First-principles data

- AgAlS2 [R3m]: r2SCAN meta-GGA electron effective mass m* 0.21 m0
- C₁₀H₄Br₄N₂ [Cc, no. 9]: HSE06+D3(BJ) (remark: doubtful: the cell isn't fully relaxed) calculated bandgap 4.21 eV
- CaBaAsBr [R3̄m, no. 166]: r2SCAN meta-GGA electron effective mass m* 0.69 m0
- MnAuNiAl [Pmmm], on the lattice of MnRhNiAl: HSE06 hybrid DFT (remark: doubtful: it relaxed to a cell whose proportions differ from the given one's by over 8%) total magnetic moment per atom 1.23 Bohr magnetons per atom
- Ta4Ru3 [P6/mmm]: v2-sregTM density of electronic states g(E) within roughly 0.2 eV on either side of the Fermi level 1.440 states/eV per atom
- GaVCu₂O₄ [P6̄m2, no. 187]: MACE-MPA-0 (machine-learned potential) (remark: without LO-TO splitting) highest optical phonon frequency at Γ 653 cm-1
- BaAu2Al2 [P4/nmm], at 2 GPa: PET-MAD-S 1.6 (machine-learned potential) average volume per atom 22.1 Å^3/atom
- Al₂Li₅Ca₂ [P4/mmm, no. 123]: DFT-LDA enthalpy of formation -0.02 eV per atom
- W₄BC [P2/c, no. 13]: PET-MAD-S 1.6 (machine-learned potential) average volume per atom 12.7 Å^3/atom
- AgPd₂S₄ [P2/m, no. 10]: DFT (PBEsol) enthalpy of formation -0.26 eV per atom
- BeK₄AsP [R3m, no. 160]: PET-OMAD-S (machine-learned potential) average volume per atom 32.4 Å^3/atom
- AgNi₃ [I4/mmm, no. 139]: HSE06 hybrid DFT (remark: doubtful: the run may have ended in a false, metastable or unconverged electronic or spin state) density of electronic states g(E) within roughly 0.2 eV on either side of the Fermi level 0.313 states/eV per atom, spin polarization around the Fermi energy -26.20 %, maximum spin magnetic moment on a single atom 0.927 μB
- TaTiO₄ [P2₁2₁2, no. 18]: r2SCAN meta-GGA density of electronic states g(E) within roughly 0.4 eV on either side of the Fermi level 0.388 states/eV per atom, spin polarization around the Fermi energy 60.99 %, maximum spin magnetic moment on a single atom 0.750 μB, total-energy difference E − E(ordered P21/c) 18.30 meV atom⁻¹
- Sc₂BaB₂O₇ [Cmcm, no. 63]: r²SCAN+rVV10 orientationally averaged effective hole mass (harmonic average) 2.387 m0
- IrSrO₃ [Imma, no. 74]: BLYP (remark: doubtful: it includes the strain energy of another functional's geometry) enthalpy of formation -1.87 eV per atom
- MnB2 [P6/mmm]: MACE-MPA-0 (machine-learned potential) average volume per atom 7.1 Å^3/atom; vs experimental value: volume = 7.92 Å³/atom (diffraction)
- Ti2SSeTe2 [R3m]: rVV10 elastic tensor component C33 45.88 GPa, elastic tensor component C44 9.76 GPa, Hill-averaged Poisson ratio 0.278
- H2CdF4 [C2/m], at 7.5 GPa: TASK electron effective mass m* 0.56 m0
- hcp Fe [P63/mmc], +1% uniaxial strain along [1-100]: r²SCAN+rVV10 average volume per atom 9.8 Å^3/atom; vs experimental value: unstrained Fe (Im-3m): volume = 11.78 Å³/atom (298 K, diffraction)
- TaHf₄Se₅Te₅ [P3m1, no. 156]: rev-vdW-DF2 density of electronic states g(E) within roughly 0.4 eV on either side of the Fermi level 0.337 states/eV per atom
- Sc9Al3O2 [P-3m1]: r2SCAN meta-GGA average volume per atom 18.3 Å^3/atom
- TlVF8 [Amm2]: GW (G₀W₀@r²SCAN) calculated bandgap 4.11 eV
- Fe₂CdO₄ [Imma, no. 74]: SevenNet-l3i5 (machine-learned potential) bulk modulus K 160 GPa
- Cd₃Ni₂Zr [P6/mmm, no. 191], lattice fixed to that of ZrNi₂Zn₃: DFT-LDA density of electronic states g(E) within roughly 0.2 eV on either side of the Fermi level 0.670 states/eV per atom, maximum spin magnetic moment on a single atom 0.000 μB